Calculated properties

LAK + Landauer transport gives the asymmetric 77° grain boundary (9 -5 -4 -3)/(-3 8 -5 -7) in hcp Ru (remark: the same calculation in r2SCAN missed its lab check) a RA product of 0.713 fΩ m², an average reflection probability R for electrons incident from the (9 -5 -4 -3) grain of 51.3 %, an average reflection probability R for electrons incident from the (-3 8 -5 -7) grain of 55.0 % and an area-normalised Landauer conductance, G/A of 0.7463 ×10¹⁵ S/m². transition-state theory on rev-vdW-DF2//r2SCAN+rVV10 gives the reaction BH3(g) → BH2* + H* (dissociative adsorption) at the two atoms of one dimer (bare Ge and bare Ge) on clean Si(001)-2×1 (2.36 nm² cell) (remark: r2SCAN+rVV10 missed its lab check on barriers) a lg(k/s⁻¹), adsorbed state → TS, at 400 °C of 12.2. ωB97M-V//ωB97X-D3(BJ) predicts that e + Mo(CO)3(PH3) → CO + Mo(CO)2(PH3)+ + 2e (dissociative ionization, gas phase) (remark: not checked against measurements; far from the other functionals; a ground state's spin is unsure) has a minimum energy thermochemically required for the reaction at 0 K of 8.66 eV. LDA + Kubo-Greenwood on PBEsol geometries gives randomly located carbon interstitial defects (C_i) in cubic ruthenium aluminide [Pm-3m] (6.1 defects per 100 lattice sites, static lattice, directionally averaged) (remark: not checked against measurements) a residual (zero-temperature) resistivity of 28.9 μΩ cm and a residual electrical resistivity normalized by defect concentration of 4.7 μΩ cm per % of sites. PBEsol on rescaled r2SCAN geometries predicts that a free-standing 0.44 nm thick (110) film of Ag [Fm-3m] (3 atomic layers) (remark: not checked against measurements) has an energy ΔE above the bulk crystalline phase (T = 0 K) of 0.576 eV/atom and an excess energy normalized by the nominal surface area at 0 K of 1.19 J m⁻². B2GP-PLYP-D3(BJ)//ωB97X-D3(BJ) gives the dissociative attachment process e + SiH2ClI → Cl⁻ + SiH2I in the gas phase (remark: not checked against measurements) a minimum energy thermochemically required for the reaction at 0 K of 1.00 eV. LDA predicts that polar orthorhombic (Pca21) HfO2 with In on 3.12% of the cation sites and Ta on 3.12% of the cation sites (stress-free, one quasi-random Hf30InTaO64 cell, uniform polarization reversal with oxygen crossing the cation planes, through Pbcm) (remark: the same calculation in r2SCAN+rVV10 missed its lab check; real films switch at far lower fields) has an intrinsic coercive field for forward switching, from the steepest slope of the energy path of 19.5 MV/cm and a backward intrinsic coercive field (maximum-slope estimate from the switching path) of 20.7 MV/cm. r2SCAN+rVV10 predicts that the reaction aniline → NHPh* + H* (by N-H scission) on amorphous WO3 with an OH density of 4.1 nm⁻², as a model of native W oxide (1.46 nm² surface unit cell) (remark: one patch of a glass that a learned potential made) has a Bader charge of the reacting W atom at the transition state of 2.96 e, a Bader charge of the reacting O atom at the transition state of -1.23 e, a Bader charge of the reacting N atom at the transition state of -1.28 e and a Bader charge of the reacting H atom at the transition state of 0.58 e. r2SCAN+rVV10 predicts that the reaction O-H* + SiMe3(NMe2) → O-SiMe3* + HNMe2 (first ligand exchange) on AlN(10-10), with one OH on each top Al and one H on each top N (0.93 nm² cell) has an interatomic distance of the newly created Si-O bond in the reaction product of 1.64 Å. PBEsol predicts that hexagonal close-packed metallic lead has an a-axis lattice constant of 3.467 Å and a c of 5.739 Å. When it is measured, a = 3.48, c = 5.59 Å (diffraction). ωB97M-V//r2SCAN+rVV10 predicts that the reaction O-H* + Hf(NMe2)4 → O-Hf(NMe2)3* + HNMe2 (Hf(NMe2)4 = tetrakis(dimethylamido)hafnium) at a full inhibitor layer of hexamethyldisilazane (bound by SiMe3(NHSiMe3) + H* → SiC3H9* + SiC3H11N; 2.5 per nm²), less one molecule per cell, on amorphous HfO2 with 6.7 OH/nm² (1.19 nm² surface unit cell) (remark: not checked against measurements; one patch of a glass that a learned potential made; the separated products may be too high) has a ΔE_rxn (separated reactants → separated products) of -1.67 eV. r2SCAN+rVV10 gives the reaction Si-O + HF → Si-F + H-O of one molecule with one Si-O bond in SiO2 with an amorphous structure (at one 1.65 Å bond picked for a low product, with the attacked Si bonded to 4 O, and the leaving O to 2 Si at an angle of 157° to the bond, in the product) (remark: a learned potential made the glass) a r(Si_attacked–O_leaving) of 3.02 Å, a distance between the attacked Si and the F of the molecule of 1.59 Å, a r(F_mol···H_transferred) of 2.16 Å and an O(leaving)–H(transferred) distance of 0.97 Å. RPBE predicts that a coherent epitaxial Rh layer on clean c-TaN(100) (remark: the same calculation in r2SCAN+rVV10 missed its lab check on wetting; depends on the slab's thickness, as the crystal is unstable; includes a change of the substrate itself; a soft, vacancy-free slab, unlike the real crystal; the slab's layers can slide, which moves energies by 0.2 eV) has an incremental formation energy per atom of layer 1 vs. unstrained bulk metal (negative values indicate wetting) of 0.15 eV, a formation energy of the first monolayer per unit area, from the bulk metal and the bare substrate of 0.25 J m⁻² and an Eb per atom at 1 ML vs. free atoms (positive = bound) of 4.84 eV. a collision-limit estimate on r2SCAN-D4//PBE0-D3(BJ) with Lindemann falloff gives the gas-phase reaction SiF3CH3 → SiF3CH2 + H (remark: not checked against measurements) a decadic logarithm of the maximum rate coefficient in s⁻¹ at 300 °C in 100 Pa of N2 of -20.0. HSE06 (partly with r2SCAN force constants) + T-matrix and Boltzmann transport gives interstitial Mg in 3C-SiC [F-43m] (charge +2, no free-carrier scattering, 1e20 defects/cm³) (remark: the same calculation in r2SCAN missed its lab check on dopants that give free carriers; the defect's scattering is probably a little low; may not be converged in the phonon mesh) a lattice thermal conductivity κL at 200 K of 460 W/(m·K), a lattice thermal conductivity κL at 400 K of 217 W/(m·K) and a lattice thermal conductivity κL at 600 K of 148 W/(m·K). B2GP-PLYP-D3(BJ)//ωB97X-D3(BJ) predicts that gaseous PtS (name: platinum monosulfide) (remark: the singlet is spin-contaminated, so the true gap is probably about twice this) has a singlet–triplet electronic energy gap (ES − ET) of 0.24 eV.